With PBEsol, we obtain for rhombohedral HfZr2V2N5 (R-3m) a length of lattice vector a of 3.115 Å, a unit cell dimension c of 37.12 Å, a mass per unit volume of 8.513 g/cm3, a mean nearest-neighbor separation of 2.157 Å, a shortest V nearest-neighbour distance of 2.090 Å and a maximum first-shell V–neighbour separation r_max of 2.158 Å. With PBE, we obtain for CaTi2O4 (Cmcm) (-0.8% uniaxial strain along [010]) a length of lattice vector a of 3.082 Å, a cell length b of 9.732 Å, a unit cell dimension c of 10.15 Å, a mass per unit volume of 4.358 g/cm3, a mean nearest-neighbor separation of 2.059 Å and a shortest Ti nearest-neighbour distance of 1.978 Å. Experimentally, CaTi2O4 (Cmcm) has a = 3.136, b = 9.727, c = 9.976 Å (diffraction, on the paper's own axes).